Calculated properties

Au2HgSiTe4 (I-42m); PET-OMAD-S (machine-learned potential); E_f: 0.00 eV/atom
L11 PtCu (R-3m), +1% uniaxial strain along [0001]; GGA-PBE; ⟨ε⊥⟩: -0.252 %
tetragonal ZrO₂, -1% isotropic strain within the (110) plane; rigid-ion Morse (force field) (remark: doubtful); volume: 10.8 Å^3/atom [experimental value: unstrained ZrO2 (P42/nmc): volume = 11.16 Å³/atom (diffraction)]
ordered Si₀.₅Ge₀.₅ (P6₃/mmc); PW91 (remark: doubtful: it includes the strain energy of another functional's geometry); total energy with respect to the P3̄m1 structure: 342.9 meV per atom
Sr₂MgReO₆ (Fm3̄m), at a pressure of 20 GPa; SCAN; near-Fermi-level density of states (DOS, window half-width ≈ 0.2 eV): 0.407 states/eV per atom
In2Sc4BN7 (Imm2); SCAN (remark: doubtful); hole effective mass mh* harmonically averaged over directions: 1.161 m_e
CdHgS2 (P-4m2), -2% uniaxial strain along [110]; Stillinger-Weber (force field); lowest zone-centre optic mode frequency (negative when imaginary): 102.4 cm⁻¹
Zn₂HfZrO₆ (Fm3̄m); GGA-PBE; E_f: -1.91 eV/atom
MgGeN₂ (R3̄m); revTPSS; hole effective mass mh* harmonically averaged over directions: 0.963 m_e
Sn3S2Se4, sheet; optB88-vdW (remark: doubtful); ionization potential: 6.23 eV
In₅Ga₃P₃Sb₅ (Pm), -1.2% isotropic strain within the (100) plane; PET-OMAD-S (machine-learned potential); E_strained − E_unstrained: 1.965 meV per atom; direction-averaged in-plane stress σip (positive for tension): -0.935 GPa
Ca2AuN (Fm-3m), at 2.5 GPa; LAK; electron effective mass: 0.18 m_e
DyGdAl (Pnma); PBE+U; unit-cell parameter a: 6.560 Å; length of lattice vector b: 5.169 Å; c-axis length: 9.525 Å
Ge₃N₄ (P31c); PET-OMat-S (machine-learned potential); volume: 12.8 Å^3/atom
Fe₂PdNi (P4/mmm); EAM (force field); K0: 147 GPa
ordered Ge₀.₁₂₅Si₀.₈₇₅ (Pm); PBE0@PBE; calculated energy band gap: 1.47 eV
TiPt2NiSi4 (Pm); GGA-PBE; near-Fermi-level density of states (DOS, window half-width ≈ 0.2 eV): 0.578 states/eV per atom
GaAlAsSb (R3m), -3% isotropic strain within the (0001) plane; PET-MAD-S 1.6 (machine-learned potential); volume: 24.7 Å^3/atom
C15 ZrMo₂; r²SCAN (remark: without LO-TO splitting); maximum zone-center phonon frequency (no LO-TO splitting): 323 cm⁻¹
W6ZnSiSe6 (P-6), +0.75% uniaxial strain along [0001]; DFT-LDA; calculated energy band gap: 0.00 eV
HfCo₂Si (P4/mmm), +0.5% uniaxial deformation along [110]; GGA-PBEsol; volume: 12.5 Å^3/atom
NaSmNi₄Si₂ (P6̄m2); PET-OMat-S (machine-learned potential); K0: 73 GPa
Ba₂CaHf₃O₉ (P3̄m1); DFT-LDA (remark: doubtful: it includes the strain energy of another functional's geometry); E_f: -3.83 eV/atom
H₄MgZnO₄ (C2/m); PBE+D3(BJ); calculated energy band gap: 3.03 eV